Q: What does SevenNet-l3i5 (machine-learned potential) give for Mg2BiS (R-3m)?
A: The shear modulus (Hill average) is 17.68 GPa, the Young's modulus (Hill average) is 47.73 GPa, the elastic constant C11 is 79.12 GPa, the elastic constant C12 is 42.02 GPa, the elastic constant C13 is 35.67 GPa and the elastic constant C33 is 92.96 GPa.

Q: What does SevenNet-l3i5 (machine-learned potential) give for SrScZn2Ga2 (P-3m1)?
A: The bulk modulus is 56 GPa.

Q: What does rVV10 give for CdI2-type GeI2 (P-3m1) (+1.5% biaxial strain in the (0001) plane)?
A: The volume is 37.1 Å³/atom.
In the lab, unstrained GeI2 (P-6m2) shows a volume of 32.94 Å³/atom (diffraction).

Task: estimate the hybrid DFT (HSE06) result for Nb3MoCo2 (Fmm2).
Answer: computed band gap 0.00 eV

Task: estimate the SevenNet-0 (machine-learned potential) result for VGa3 (I4/mmm).
Answer: bulk modulus 115 GPa

Task: estimate the HSE12s result for TiTaMo4 (Cmmm).
Answer: volume 15.8 Å³/atom

Q: What does PET-OMAD-S (machine-learned potential) give for AgIn3As2Te2 (P-4m2) (remark: without LO-TO splitting)?
A: The highest zone-center phonon is 206 cm-1.

Q: What does DFT-PBEsol give for MoTi5C4Si2 (P3m1) (remark: without LO-TO splitting)?
A: The highest zone-center phonon is 687 cm-1.

Q: What does DFT (LDA) give for CaZnSn (P63mc)?
A: The computed band gap is 0.00 eV.

Q: What does PET-OMAD-S (machine-learned potential) give for Sr6Te4SSe (C2/m)?
A: The shear modulus (Hill average) is 23.46 GPa, the Young's modulus (Hill average) is 58.33 GPa, the highest zone-centre vibration of the computed cell is 180.2 cm⁻¹, the energy of mixing from Sr6S5Se and Sr6Te5Se in the C2/m structure is 19.96 meV/atom, the Poisson's ratio (Hill average) is 0.243 and the longitudinal speed of sound in a polycrystal is 3.809 km/s.

Q: What does DFT (r2SCAN) give for Na2Sb2STe2Se (P1)?
A: The hole mass (harmonic mean over directions) is 0.355 m_e.

Task: estimate the r2SCAN-L result for Cu2ZnSiSSe3 (Cm).
Answer: hole mass (harmonic mean over directions) 0.382 m_e

Q: What does DFT-PBEsol give for SnSi6C7 (R3m)?
A: The long-wavelength refractive index (mean over directions) is 2.749 and the birefringence (extraordinary less ordinary index) is 0.085.

Q: What does MACE-MPA-0 (machine-learned potential) give for NbAgCo2Ni2 (Imm2)?
A: The bulk modulus is 202 GPa.

Task: estimate the DFT (r2SCAN) result for Mg2Zn3O5 (R3m).
Answer: hole mass (harmonic mean over directions) 0.891 m_e

Q: What does DFT (r2SCAN) give for Nb4InC2P (P-6m2)?
A: The resistivity at 300 K is 30.1 μΩ cm.